CrSeI [#109]
functional: DFT-PBE
largest atomic magnetic moment: 2.89 μB
magnetization: 0.43 T
energy change from FM to the most stable non-FM ordering: 33 meV per magnetic atom

CsAlGe2O6 [#88]
functional: r²SCAN+rVV10
formation energy from the elements: -2.32 eV atom⁻¹

gallium(I) bromide (GaBr) [#63]
functional: r²SCAN+rVV10
magnetic moment: 0.00 μB/atom

W11Mo2C13 [P-6m2], metal: Al, role: anode
functional: DFT-r2SCAN
average voltage vs. Al down to 0.05 V: 0.08 V
aluminum storage capacity with a lower cutoff voltage of 0.05 V: 1843 mAh/g
ΔV/V (Al half-cell, discharged to 0.05 V): 305 %

AgCdZnF5 [#47], spin-unpolarized
functional: r²SCAN+U
density ρ: 4.44 g cm⁻³

Na4FeO4 [P-1]
functional: DFT-r2SCAN
volume: 13.1 A^3/atom
expt.: volume = 13.48 Å³/atom (diffraction)

Ba3Sn2O5(OH)4 [#5]
functional: r²SCAN+rVV10
elastic shear modulus: 26 GPa
tensile modulus: 68 GPa

Hf4H7 [#215]
functional: DFT-r2SCAN
volume: 9.4 A^3/atom

PbZr5Te3Se [#156]
functional: DFT-r2SCAN
formation energy from the elements: -0.93 eV atom⁻¹

chalcopyrite TlAgSe2 [I-42d]
functional: r²SCAN+rVV10
formation energy from the elements: -0.21 eV atom⁻¹

ordered InSb0.5As0.5 [#115]
functional: DFT-HSE06
theoretical electronic band gap: 0.14 eV
expt.: InSb0.5As0.5 (alloy, zinc blende, F-43m): band gap = 0.11 eV (film, 5 K, magneto-infrared transmission)

Rb4CdCl6 [R-3c]
functional: r²SCAN+rVV10
theoretical electronic band gap: 4.66 eV

RbGdTiO4 [#129]
functional: DFT-PBE
volume: 14.7 A^3/atom

α-MnSe [Fm-3m], transition: Néel
functional: r²SCAN linear response, Monte Carlo
Néel point calculated by the linear-response method: 129 K
expt.: Néel temperature = 160 K (lower of two listed transition temperatures)

KMo4O12 [#35]
functional: r²SCAN+rVV10
formation energy from the elements: -2.15 eV atom⁻¹

half-Heusler ScPdSb
functional: DFT-r2SCAN
density ρ: 7.11 g cm⁻³
decomposition energy ΔEd (compound minus competing phases): -202 meV atom⁻¹
cohesive energy of the solid: 4.70 eV atom⁻¹

CuCoTe4 [#14]
functional: r²SCAN+rVV10
formation energy from the elements: -0.10 eV atom⁻¹

Pd15Tl3Bi2 [#123]
functional: DFT-r2SCAN
formation energy from the elements: -0.25 eV atom⁻¹

GdC6 [#166], U: 5, valence: 3
functional: r²SCAN+U, with Gd³⁺ and U = 5 eV
electronic band gap from Hubbard-corrected r2SCAN with 4f states included: 0.00 eV

Li4Pt3O8 [#12]
functional: DFT-r2SCAN
formation energy from the elements: -1.27 eV atom⁻¹

CeCr2Si2N [P4/mmm]
functional: DFT-PBE
formation energy from the elements: -0.67 eV atom⁻¹

WSiI2Cl5 [#11]
functional: r²SCAN+U+rVV10
decomposition energy ΔEd (compound minus competing phases): 33 meV atom⁻¹

ZnW2O6 [P21/c], no spin
functional: DFT-r2SCAN
formation energy from the elements: -2.01 eV atom⁻¹

beryllium metaphosphate (BeP2O6) [#121]
functional: DFT-r2SCAN
density ρ: 2.00 g cm⁻³
decomposition energy ΔEd (compound minus competing phases): 13 meV atom⁻¹
cohesive energy of the solid: 5.56 eV atom⁻¹

LaCoGe [P4/nmm]
functional: DFT-PBE
formation energy from the elements: -0.60 eV atom⁻¹

barium manganese fluoride (BaMnF4) [#36]
functional: r²SCAN+rVV10
magnetic moment: 0.00 μB/atom

LiCuMoO4 [#82]
functional: DFT-PBE
theoretical electronic band gap: 1.48 eV

GdAcIr3Ga [#160]
functional: DFT-r2SCAN
theoretical electronic band gap: 0.00 eV

Tl3PaSe4 [P2/c]
functional: r²SCAN+rVV10
formation energy from the elements: -0.96 eV atom⁻¹

rubidium hexafluorohafnate (Rb2HfF6) [#225]
functional: r²SCAN+U
formation energy from the elements: -3.66 eV atom⁻¹

SrPtGe2As [I4mm]
functional: PBEsol with the coupling to phonons
Sommerfeld constant γ: 3.18 mJ/(mol K²)

Tl2HgSe4 [#122]
functional: r²SCAN+rVV10
volume: 31.7 A^3/atom